- Y2PBrCl2 (space group Pmmm, orthorhombic): MACE-MPA-0 (machine-learned potential) bulk modulus 51 GPa
- BaScGa8(010) (space group C2/m, monoclinic), 9.2 Å film: PBEsol calculated band gap 0.0 eV
- Heusler MnNi2Si(110), 4.0 Å film: PBE mean distance to the nearest neighbour 2.396 Å, distance between the film's outermost nuclei 2.576 Å, shortest distance between two atoms 2.363 Å
- NbSeTe (space group Cm, monoclinic), neutral point defect V(Te) (site 1 of 3), 27-atom cell: PBE density of states within about 0.4 eV of the Fermi level 0.472 states/eV per atom
- HgZnSeTe(11-20) (space group R3m, rhombohedral), 4.3 Å film: HSEsol ionization potential 6.0 eV
- elemental silver (Ag), (111) surface slab, about 12 Å thick, with Al for the outermost Ag: PBEsol density of states within about 0.2 eV of the Fermi level 0.338 states/eV per atom
- K2WBrCl5 (space group I4mm, tetragonal): PBE (remark: doubtful: the cell and its end members may not have kept one structure) energy of mixing from K2WCl6 and K2WBr6 in the Fm-3m structure 2.329 meV/atom
- fluorite-type CoSi2 (space group Fm-3m): PBE lattice constant a 5.358 Å, density 4.970 g/cm³, mean distance to the nearest neighbour 2.320 Å, shortest distance between two atoms 2.320 Å [measured: a = 5.364 Å (cubic), density = 4.9 g/cm³ (300 K)]
- YB12 (space group Fm-3m), (001) surface, 3.7 Å film: r²SCAN calculated band gap 0.0 eV [measured: bulk YB12 (Fm-3m): band gap = 0 eV (a metal, no gap)]
- Al3P2As(010) (space group Imm2, orthorhombic), 17.8 Å film: WC calculated smallest direct gap 1.509 eV
- Ga2SeS (space group Pmn2_1, orthorhombic): HSE06@PBE calculated band gap 2.0 eV
- MnFe2Ni9 (space group P4/mmm): PBEsol density of states within about 0.4 eV of the Fermi level 0.851 states/eV per atom, spin polarisation near the Fermi level -34.04 %, largest spin moment on one atom 3.213 μB
- TiIrSi2 (space group P2_1/m, monoclinic): PBEsol lattice constant a 4.646 Å, lattice constant b 3.994 Å, lattice constant c 6.113 Å, density 8.795 g/cm³, mean distance to the nearest neighbour 2.428 Å, β of the conventional cell 99.49 °
- antimony tritelluride (Sb2Te3), point defect Br(Te) (6-fold site) in a sheet, 4.76% Br: PBE height between the outermost atoms 7.398 Å, mean distance from the doped site to its 6 nearest neighbours 3.288 Å, change in area per atom 1.860 %
- HfSnS2Se2 (space group P2/m, monoclinic), neutral point defect V(S), under +0.5% of biaxial strain in the (100) plane, 24-atom cell, from the pure elements: PBE+D3(BJ) defect formation energy 1.7 eV
- Mg2ZnO3 (space group P-3m1, trigonal), neutral point defect V(Zn), under +3% of biaxial strain in the (0001) plane ({111} on the underlying cubic axes), 24-atom cell, from the pure elements: PET-OMat-S+D3(BJ) (machine-learned potential) defect formation energy 5.3 eV
- kesterite-type Cu2ZnGeTe4, point defect Au(Zn), 1 in 5: r²SCAN lattice constant a 6.024 Å, mean distance from the doped site to its 4 nearest neighbours 2.689 Å, change in volume per atom 0.034 %
- trigonal Te (space group P3221), (0001) surface, 13.9 Å film: PBE work function 4.6 eV [measured: Te (P3121): work function = 5 eV (photoelectric)]
- Ag2In(11-20) (space group R3m, rhombohedral), 4.5 Å film: r²SCAN work function 4.5 eV
- HfPdSi (space group Pnma, orthorhombic): PBE lattice constant a 6.614 Å, lattice constant b 3.888 Å, lattice constant c 7.619 Å, density 10.61 g/cm³, mean distance to the nearest neighbour 2.578 Å, shortest distance between two atoms 2.494 Å [measured: a = 6.57, b = 3.874, c = 7.565 Å (diffraction, on the paper's own axes)]
- CsRbSnI6 (space group F-43m, cubic): mBJ (remark: doubtful) hole mass (harmonic mean over directions) 0.936 m_e
- BaSr2Ti3O9 (space group P-3m1): rigid-ion Morse (force field) transverse speed of sound in a polycrystal 4.142 km/s, elastic Debye temperature 593.7 K
- Mn2CoNiP2 (space group P21/m), (010) surface, 6.8 Å film: r²SCAN (remark: doubtful: it includes the strain energy of another functional's geometry) surface energy 1.9 J/m²
- Zr3Ti2VC6(010) (space group C2/m, monoclinic), 9.6 Å film: PBE density of states within about 0.2 eV of the Fermi level 0.338 states/eV per atom
- Ga6Te5Se, freestanding sheet: PBEsol calculated band gap 1.6 eV
- Ba3ZrTi2O9 (space group Cmm2), N substituting for O (next to 2 Ti), 1 in 18: optB88-vdW (remark: doubtful: it includes the strain energy of another functional's geometry) substitution energy 4.9 eV
- CaGa2C2(110) (space group P2/m, monoclinic), 10.2 Å film: r2SCAN+rVV10 work function 3.5 eV
- Ga2NP (space group P3m1), O substituting for N (site 1 of 2), 1 in 8: LDA (remark: doubtful: it includes the strain energy of another functional's geometry) substitution energy -1.8 eV
- Ti2CN (space group R-3m, rhombohedral), neutral point defect C(N), under +1.5% of biaxial strain in the (0001) plane ({111} on the underlying cubic axes), 28-atom cell: LDA density of states within about 0.4 eV of the Fermi level 0.297 states/eV per atom
- BaAl2P2 (space group P6_3/mmc, hexagonal): PBEsol density of states within about 0.4 eV of the Fermi level 0.118 states/eV per atom
- HgGeBr5Cl, freestanding sheet: LDA (remark: doubtful) electron affinity 5.6 eV
- Ga3AlAs2Sb2(11-20) (space group P3m1, trigonal), 8.4 Å film: PBE+D3 electron affinity 3.7 eV